First-principles data

HSE06 predicts that Li2CaHgCl6 [R3] has a calculated least direct gap of 4.24 eV, a calculated band gap with spin-orbit coupling of 4.14 eV and a calculated least direct gap with spin-orbit coupling of 4.21 eV.

HSE06 predicts that SrYCuSeS2 [Cmcm] has a calculated least direct gap of 2.27 eV and a calculated band gap with spin-orbit coupling of 2.10 eV.

HSE06 gives Cu2Ti3Nb(PO4)6 [R3] a calculated least direct gap of 1.17 eV.

HSE06 gives BaNb2O6 [C2/m] a calculated least direct gap of 5.14 eV and a calculated band gap with spin-orbit coupling of 4.99 eV. Measurements on BaNb2O6 (C2221) find a band gap of 3.84 eV (powder, diffuse reflectance).

HSE06 gives Ca2OTe [P4/nmm] a calculated least direct gap of 2.77 eV, a calculated band gap with spin-orbit coupling of 2.55 eV and a calculated least direct gap with spin-orbit coupling of 2.55 eV.

HSE06 predicts that Tm3InS6 [Pnnm] (remark: 4f levels left out) has a calculated least direct gap of 1.85 eV.

HSE06 predicts that Ag2Cd3Cl8 [C2/m] has a calculated least direct gap of 3.91 eV and a calculated band gap with spin-orbit coupling of 3.84 eV.

HSE06 predicts that C13H9Cu2N3O4 [Pc] has a calculated least direct gap of 2.87 eV and a calculated band gap with spin-orbit coupling of 2.86 eV.

HSE06 gives Cs3SrCd2Br9 [P-3m1] a calculated least direct gap of 3.40 eV, a calculated band gap with spin-orbit coupling of 3.24 eV and a calculated least direct gap with spin-orbit coupling of 3.25 eV.

HSE06 predicts that AgBiCuO4 [Imma] has a calculated least direct gap of 0.51 eV.

HSE06 predicts that C8H6Br2CdN4 [Cmcm] has a calculated least direct gap of 2.79 eV and a calculated band gap with spin-orbit coupling of 2.74 eV.

HSE06 predicts that Sr2CuO2IBr [I4mm] has a calculated least direct gap of 2.50 eV and a calculated band gap with spin-orbit coupling of 2.50 eV.

HSE06 predicts that C13H16N6O [P-1] has a calculated least direct gap of 4.26 eV and a calculated band gap with spin-orbit coupling of 4.13 eV.

HSE06 predicts that Cs2Li2CeSe4 [C2/m] has a calculated least direct gap of 1.99 eV, a calculated band gap with spin-orbit coupling of 1.58 eV and a calculated least direct gap with spin-orbit coupling of 1.81 eV.

HSE06 gives CsCuSc2S4 [Cmcm] a calculated least direct gap of 1.89 eV and a calculated band gap with spin-orbit coupling of 1.84 eV.

r2SCAN+rVV10 predicts that C23H18Ag2N12 [P1] has a calculated least direct gap of 2.55 eV.

HSE06 predicts that barium tartrate [P2_12_12_1] has a calculated least direct gap of 6.42 eV and a calculated band gap with spin-orbit coupling of 6.41 eV.

HSE06 gives Cs3AcNp2O9 [P-3m1] a calculated least direct gap of 3.46 eV.

HSE06 gives CuSeO3 [P21/m] a calculated least direct gap of 3.56 eV.

r2SCAN+rVV10 predicts that RbTlSiTe2S [C2/m] has a calculated least direct gap of 1.93 eV and a calculated band gap with spin-orbit coupling of 1.75 eV.

HSE06 predicts that Ba2CdP2 [Cmc21] has a calculated least direct gap of 1.40 eV and a calculated band gap with spin-orbit coupling of 1.40 eV.

HSE06 predicts that Ba3CdIrO6 [R-3c] has a calculated least direct gap of 1.45 eV.

HSE06 predicts that Li13P4N10Br3 [Fm-3m] has a calculated least direct gap of 4.85 eV and a calculated band gap with spin-orbit coupling of 4.74 eV.

HSE06 gives InAlSe3 [C2/m] a calculated least direct gap of 1.70 eV and a calculated band gap with spin-orbit coupling of 1.66 eV.

HSE06 gives Sr2V3O8(OH) [P21/m] a calculated least direct gap of 3.16 eV.

r2SCAN predicts that Li2BrCl [P-4m2] has a calculated least direct gap of 5.86 eV.

GW (G0W0@r2SCAN) predicts that titanite-type CaAlSiO4F has a calculated least direct gap of 8.85 eV, a quasiparticle weight at valence top of 0.81 and a quasiparticle weight at conduction bottom of 0.87.

r2SCAN+rVV10 gives Rb2PbUTe4 [P2/m] a calculated least direct gap of 0.78 eV and a calculated band gap with spin-orbit coupling of 0.36 eV.

HSE06 gives Ba2ErCl7 [P2_1/c] (remark: 4f levels left out) a calculated least direct gap of 6.39 eV.

HSE06 gives C14H8Cl2N2O2 [P2_1/c] a calculated least direct gap of 3.23 eV and a calculated band gap with spin-orbit coupling of 3.17 eV.

HSE06 gives Na3US4 [Cmmm] a calculated least direct gap of 2.40 eV.

HSE06 gives AgBSe2 [I-42d] a calculated least direct gap of 2.62 eV and a calculated band gap with spin-orbit coupling of 2.58 eV.